{"formula": "tausonite (SrTiO3)", "case": "+1.6% isotropic strain within the (110) plane", "xc": "MS2", "average volume per atom [A^3/atom]": 12.3, "observed": "unstrained SrTiO3 (Pm-3m): volume = 11.85 Å³/atom (diffraction)"}
{"formula": "Cu2InScO4", "sg": "No. 164", "xc": "MACE-MPA-0 (machine-learned potential)", "modulus of rigidity (Hill average) [GPa]": 36.16, "polycrystalline Young's modulus (Hill) [GPa]": 98.82, "C11 [GPa]": 175.5, "C12 [GPa]": 71.13, "C13 [GPa]": 85.99, "C33 [GPa]": 316.1}
{"formula": "BaAl2HfO6", "sg": "No. 123", "xc": "HSE06@PBE", "computed band gap [eV]": 3.84}
{"formula": "PtCu", "sg": "Pm-3m", "xc": "GGA-PBEsol", "D(E) averaged from about 0.2 eV below to about 0.2 eV above E_F [states/eV per atom]": 1.046, "average band velocity magnitude at E_F [10⁵ m/s]": 3.063, "ΔE relative to Amm2 [meV/atom]": -167.1}
{"formula": "CsCu2Br3", "sg": "Cmcm", "case": "-1.2% biaxial strain in the (001) plane", "xc": "GGA-PBE", "remark": "without LO-TO splitting", "ω_max(Γ) [cm^-1]": 200}
{"formula": "GeSi2O6", "sg": "No. 5", "case": "-0.8% isotropic strain within the (100) plane", "xc": "rigid-ion Morse (force field)", "E_strained − E_unstrained [meV/atom]": 0.363, "avg. in-plane stress (+ = tension) [GPa]": -0.526}
{"formula": "YAlO3", "sg": "No. 74", "xc": "PBE0@PBE", "computed band gap [eV]": 7.03}
{"formula": "CdZnSe2", "sg": "No. 186", "xc": "GGA-PBEsol", "wavenumber of the lowest-lying optical phonon at the Brillouin zone centre (negative if imaginary) [cm^-1]": 29.72}
{"formula": "SrAgOF", "sg": "No. 129", "xc": "GGA-PBE", "volumetric mass density [g/cm³]": 5.970, "mean nearest-neighbor separation [Å]": 2.496, "unit-cell parameter a [Å]": 3.833, "unit-cell parameter c [Å]": 8.728, "avg. NN distance at the Sr site (4 neighbors) [Å]": 2.451}
{"formula": "HfWTi2Si4", "sg": "Pm", "case": "+3% biaxial strain in the (010) plane, other dimensions held", "xc": "r²SCAN", "D(E) averaged from about 0.2 eV below to about 0.2 eV above E_F [states/eV per atom]": 0.505, "avg. in-plane stress (+ = tension) [GPa]": 10.45}
{"formula": "AgGa", "sg": "No. 65", "xc": "GGA-PBEsol", "average volume per atom [A^3/atom]": 16.7, "observed": "AgGa (Pm-3m): volume = 15.94 Å³/atom (diffraction)"}
{"formula": "K2ZrO3", "sg": "Pnma", "case": "+2.25% shear strain between [001] and [010]", "xc": "DFT-LDA", "directional harmonic mean hole mass ⟨1/m_h*⟩⁻¹ [m0]": 2.423}
{"formula": "MoSn2S6", "sg": "No. 12", "xc": "HSE", "maximum local spin moment [μ_B]": 1.713}
{"formula": "Ge7Si", "sg": "No. 156", "xc": "PET-OMAD-S (machine-learned potential)", "remark": "without LO-TO splitting", "ω_max(Γ) [cm^-1]": 381}
{"formula": "CuCo2AlO4", "sg": "No. 12", "case": "-1% isotropic strain within the (001) plane", "xc": "GGA-PBE", "computed band gap [eV]": 0.00}
{"formula": "HfSiO4", "sg": "No. 113", "case": "P = 5 GPa", "xc": "GGA-PBEsol", "average volume per atom [A^3/atom]": 9.9, "observed": "HfSiO4 (I41/amd) at ambient pressure: volume = 10.73 Å³/atom (diffraction)"}